Computed values

With RS-DDH+SOC, we obtain for Cs$_2$PdS$_2$ [Immm, no. 71] a calculated smallest direct gap of 2.917 eV.

With GW (G0W0@HSE06), we obtain for CdHg$_2$ZnS$_4$ [Cm, no. 8] (-0.5% uniaxial strain along [100]) a calculated smallest direct gap of 1.512 eV.

Calculations on MgCd2HgO4 [R3m] with PBE0+SOC yield a calculated smallest direct gap of 1.423 eV.

With r²SCAN+D3(BJ), we obtain for SnPtS$_2$TeSe [C2/m, no. 12] (+2.4% uniaxial strain along [010]) a calculated smallest direct gap of 0.700 eV.

Calculations on TlNbOBr$_4$ [C2, no. 5] (+1.8% shear strain between [010] and [100]) with rev-vdW-DF2 yield a calculated smallest direct gap of 1.305 eV.

With hybrid DFT (HSE06), we obtain for CuAlSe$_2$ (copper aluminium diselenide) [P4$_2$/m, no. 84] (+2.25% biaxial strain in the (001) plane, other dimensions held) a calculated smallest direct gap of 4.064 eV, an energy relative to the unstrained cell of 1.027 meV/atom and a mean in-plane stress, positive in tension of 0.236 GPa. Experiment gives unstrained CuAlSe2 (I-42d) a band gap of 2.67 eV (295 K).

With hybrid DFT (HSE06), we obtain for CdS [P63mc] (at 6 GPa) a calculated smallest direct gap of 2.408 eV. When CdS (sphalerite, F-43m) at ambient pressure is measured, the band gap is 2.4 eV.

With TASK, we obtain for Cd2MgSeTe2 [Cm] a calculated smallest direct gap of 2.485 eV.

With RS-DDH, we obtain for chalcopyrite CuBSe$_2$ (-1.5% uniaxial strain along [110]) a calculated smallest direct gap of 2.339 eV.

Calculations on Ca$_3$Ti$_2$O$_7$ [I4/mmm, no. 139] (on the lattice of Sr3Ti2O7) with hybrid DFT (HSE06) yield a calculated smallest direct gap of 3.804 eV. Experimentally, unstrained Ca3Ti2O7 (Cmc21) has a band gap of 3.94 eV (single crystal, 300 K, optical absorption).

Calculations on Sr$_4$Sb$_2$O [I4mm, no. 107] (+1% uniaxial strain along [001]) with MN12-SX yield a calculated smallest direct gap of 1.751 eV.

Calculations on BaSrCdAs$_2$ [Cmc2$_1$, no. 36] with hybrid DFT (HSE06) yield a calculated smallest direct gap of 1.237 eV.